Calculations on rhombohedral CrMoCSi (R3m) with GGA-PBEsol yield a V/N of 11.5 Å3/atom.
Experiment gives SiC (P63mc) a volume of 10.36 Å³/atom (6-layer polytype, diffraction). Calculations on 6H-SiC (P6<sub>3</sub>mc) (started as P63mc) with PET-MAD-S 1.6 (machine-learned potential) yield a V/N of 10.4 Å3/atom.
Calculations on InAl5N6 (R32) with LDA yield a V/N of 10.4 Å3/atom.
Calculations on tetragonal RbInH<sub>4</sub> (I-4m2) with GGA-PBE yield a V/N of 19.9 Å3/atom.
With r2SCAN+D4, we obtain for trigonal Al<sub>3</sub>NPAs (P3m1) a V/N of 17.4 Å3/atom.
With PBE+D3(BJ), we obtain for HfZrS4 (C2/m) (+1% biaxial strain in the (100) plane) a V/N of 22.0 Å3/atom.
With GGA-PBE, we obtain for monoclinic Sc<sub>2</sub>InAlN<sub>4</sub> (P2/m) (-1% biaxial strain in the (010) plane) a V/N of 11.0 Å3/atom.
With r²SCAN, we obtain for tetragonal CaBaZr<sub>2</sub>O<sub>6</sub> (P4/mmm) a V/N of 14.4 Å3/atom.
Calculations on orthorhombic AgAu<sub>2</sub>Sn (Pmm2) with MACE-MPA-0 (machine-learned potential) yield a V/N of 19.6 Å3/atom.
With PET-OMAD-S (machine-learned potential), we obtain for rhombohedral BaHfO<sub>2</sub>F<sub>2</sub> (R3m) a V/N of 14.3 Å3/atom.
With Stillinger-Weber (force field), we obtain for trigonal CdHgS<sub>2</sub> (P3m1) (P3m1 order with 50% unlike pairs) a V/N of 25.0 Å3/atom.
Calculations on cubic CuPt (Pm-3m) with GGA-PBE yield a V/N of 13.8 Å3/atom.